DFT results

At the DFT (r2SCAN) level, Mn_Mo (next to 2 Mo and 6 Ta) in TaMo2 (P-3m1) (sublattice concentration 1/24) shows a density of states N(E) averaged over approximately E_F ± 0.4 eV of 0.531 states/eV per atom.

As measured, undoped TiS3 (P21/m) has an optical gap of 1.0 eV (rounded literature value). At the rVV10 level, La_Ti in TiS3 (titanium trisulfide) (P21/m) (sublattice concentration 1/8) shows a calculated width of the largest electronic gap close to E_F of 0.522 eV and a calculated occupied-unoccupied gap of 0.000 eV.

At the RS-DDH level, Bi substituting for Mg in orthorhombic MgGeN2 (Pna21) (1 in 8) shows a calculated occupied-unoccupied gap of 1.683 eV, a net spin magnetization integrated over the cell of 1 μ_B and a maximum site-projected spin moment of 0.352 μ_B.

At the hybrid DFT (HSE06) level, the La2OS2(010) surface (Cmc21) (22.9 Å thick film) shows a calculated direct band gap of 2.999 eV.

According to hybrid DFT (HSE06), the (101) surface of Zr5Fe4Rh (P4/mmm) (9.3 Å film) has a magnetic moment of 0.5 Bohr magnetons per atom.

At the AM05 level, neutral V_Te (site 5 of 8) in MgCd5Hg2Te8 (Pm) (cell size N_atoms = 32) shows a density of states N(E) averaged over approximately E_F ± 0.4 eV of 0.191 states/eV per atom.

At the MACE-MPA-0 (machine-learned potential) level, HfZr2Se2Te4 (Cm) (remark: doubtful: it includes the strain energy of another functional's geometry) shows a formation energy per atom of -1.0 eV/atom.

At the hybrid DFT (HSE06) level, the Ga4SiO8(110) surface (C2/m) (8.5 Å thick film) shows a calculated direct band gap of 3.962 eV.

According to BEEF-vdW, CdSn5Te6 (C2/m) (remark: doubtful: it includes the strain energy of another functional's geometry) has a formation energy per atom of -0.3 eV/atom.

According to DFT (PBEsol), the Sr2SbSnP(010) surface (P21/m) (17.6 Å thick film) has a surface energy σ of 0.6 J m-2.

According to r2SCAN+rVV10, the NiCuAl3(11-20) surface (R3m) (6.9 Å thick film) has a surface energy σ of 1.6 J m-2.

At the DFT (r2SCAN) level, Ga substituting for Al (3-fold site) in LaRhAl5 (P4/mmm) (1 in 20) shows a density of states N(E) averaged over approximately E_F ± 0.4 eV of 0.271 states/eV per atom.

According to DFT (r2SCAN), neutral Ge_Ca in Ca3AuAl3Ge2 (P31m) (cell size N_atoms = 27) has a mean outward relaxation of the nearest neighbours around the defect of -0.033 Å and a maximum host-atom displacement of 0.163 Å.

According to r2SCAN+D3(BJ)-ATM+SOC, the AuCu5Sn6(11-20) surface (R-3) (3.6 Å thick film) (remark: doubtful: it includes the strain energy of another functional's geometry) has a surface energy σ of 0.8 J m-2.

At the r2SCAN+rVV10 level, neutral V_Si in TiRh2Si (I4/mmm) (cell size N_atoms = 32) shows a density of states N(E) averaged over approximately E_F ± 0.4 eV of 0.355 states/eV per atom.

According to DFT (PBEsol), DyRuAsO (P4/nmm) has a magnetic moment of 1.2 Bohr magnetons per atom.

At the HISS level, AgIn5 (P4/mmm) shows a density of states N(E) averaged over approximately E_F ± 0.2 eV of 0.395 states/eV per atom.

According to DFT (PBEsol), MgCu2SiSe3Te (Cm) has a volume per atom of 23 Å³/atom.

At the hybrid DFT (HSE06) level, neutral Ga_As (next to 3 B) in InGaB2As4 (P1) (cell size N_atoms = 32) shows a calculated width of the largest electronic gap close to E_F of 0.634 eV and a calculated occupied-unoccupied gap of 0.000 eV.

At the DFT (PBEsol) level, LiScTiRuO6 (P21) shows a volume per atom of 10 Å³/atom.

According to r2SCAN+SOC, the TiIn3(100) surface (I4/mmm) (4.2 Å thick film) has an electron work function of 4.0 eV.

According to DFT (PBEsol), Cu_Ni in half-Heusler UNiSn (sublattice concentration 1/8) has a density of states N(E) averaged over approximately E_F ± 0.4 eV of 2.133 states/eV per atom, a spin polarization near E_F of 82.21 %, a net spin magnetization integrated over the cell of 16.66 μ_B and a maximum site-projected spin moment of 1.815 μ_B.

At the DFT (PBEsol) level, Ta_Nb in Ti2NbMo5 (I4/mmm) (sublattice concentration 1/4) shows a density of states N(E) averaged over approximately E_F ± 0.4 eV of 0.973 states/eV per atom.

According to DFT (PBEsol), SrNiCu2Ga4 (R-3m) has a density of states N(E) averaged over approximately E_F ± 0.2 eV of 0.363 states/eV per atom.

At the HISS level, MnVP2O8F2 (P-1) shows a calculated width of the largest electronic gap close to E_F of 2.862 eV, a calculated occupied-unoccupied gap of 2.862 eV and a maximum site-projected spin moment of 3.515 μ_B.

At the DFT (r2SCAN) level, the RbInPo(001) surface (Cmcm) (5.5 Å thick film) shows a CBM depth below vacuum of 2.2 eV.

According to DFT-LDA, NbVGe2Sb2 (P4mm) has a density of states N(E) averaged over approximately E_F ± 0.4 eV of 0.389 states/eV per atom.

According to DFT (r2SCAN), Ti2W3C2N3 (P3m1) has a density of states N(E) averaged over approximately E_F ± 0.4 eV of 0.295 states/eV per atom and a spin polarization near E_F of -11.19 %.

According to optB88-vdW, As14Au2Te19 (P1) (dopants close together) (remark: doubtful: it includes the strain energy of another functional's geometry) has a pair binding energy (negative = bound) of -0.283 eV.

At the hybrid DFT (HSE06) level, Ga6PSb2As3 (P1) shows a density ρ of 5.219 g/cm^3, a ⟨d_NN⟩ of 2.457 Å, a lattice parameter along the a axis of 5.795 Å, a length of lattice vector b of 7.096 Å, a unit-cell parameter c of 8.198 Å and an As–neighbour distance averaged over the 4 closest atoms of 2.475 Å.

At the hybrid DFT (HSE06) level, a (110) film of TiRu2Ni3Al4 (about 8 Å thick) shows a calculated band gap E_g of 0.0 eV.

According to HLE16, Pb_Ge (next to 4 Ge) in Ge3Si (Cmcm) (sublattice concentration 1/24) has a calculated width of the largest electronic gap close to E_F of 0.350 eV and a calculated occupied-unoccupied gap of 0.350 eV.